{"compound": "SrPbO₃", "space_group": "Imma, No. 74", "method": "HSE06", "calculated lowest direct band-gap energy E_dir [eV]": 1.065, "experiment": "SrPbO3 (Pnma): band gap = 1.76 eV (optical)"}
{"compound": "MgHgPb₂P₄", "space_group": "I4̄, No. 82", "method": "PET-OMAD-S (machine-learned potential)", "minimum optical phonon frequency ω_min at the Γ point (imaginary modes negative) [cm^-1]": 42.25}